Calculated properties

1. wurtzite ZnO in P63mc: SCAN c33 240 GPa, c44 40.3 GPa, c66 47.4 GPa; vs lab value: C33 209.5 GPa (300 K), C44 44.1 GPa (zincite, single crystal, 298 K), C66 44.3 GPa (hexagonal, class 6mm)
2. rhodochrosite (MnCO3) in R-3c: PBE+U c33 109 GPa, c44 35.3 GPa, c66 53.7 GPa; vs lab value: C33 133 GPa (Brillouin scattering), C44 44.5 GPa (Brillouin scattering), C66 66 GPa (Brillouin scattering)
3. hcp Dy in P63/mmc: revPBE c33 80.4 GPa, c44 25.4 GPa, c66 25.8 GPa; vs lab value: C33 78.71 GPa (hexagonal, single crystal, 298 K), C44 24.27 GPa (α, hcp, single crystal, 298 K, adiabatic), C66 26.4 GPa (hexagonal, single crystal, 4.2 K)
4. GaSb: revPBE+D3 c33 81.0 GPa, c44 40.6 GPa, c66 40.6 GPa; vs lab value: C44 43.2 GPa (ZnS type, single crystal, adiabatic)
5. alpha-Ti3AlC2: AM05 c33 310 GPa, c44 127 GPa, c66 148 GPa
6. orthorhombic CaZrO3 in Pnma: BLYP c33 248 GPa, c44 78.1 GPa, c66 85.3 GPa
7. β′-CuZn: PBEsol c33 146 GPa, c44 98.0 GPa, c66 98.0 GPa; vs lab value: C44 82.4 GPa (single crystal)
8. rutile FeF2 in P42/mnm: r2SCAN c33 183 GPa, c44 36.2 GPa, c66 81.4 GPa; vs lab value: C33 173.2 GPa (298 K)
9. Tl3AsSe3 in R3m: r2SCAN+D3 c33 32.0 GPa, c44 7.9 GPa, c66 7.4 GPa; vs lab value: C33 37.2 GPa (acoustic velocity), C44 8.15 GPa (acoustic velocity)
10. famatinite-type Cu3SbSe4: MS2 c33 82.3 GPa, c44 30.5 GPa, c66 28.5 GPa
11. Ti2GeC MAX phase: rev-vdW-DF2 c33 299 GPa, c44 122 GPa, c66 107 GPa
12. antifluorite Mg2Ge in Fm-3m: r2SCAN+D3 c33 128 GPa, c44 51.1 GPa, c66 51.1 GPa; vs lab value: C44 46.5 GPa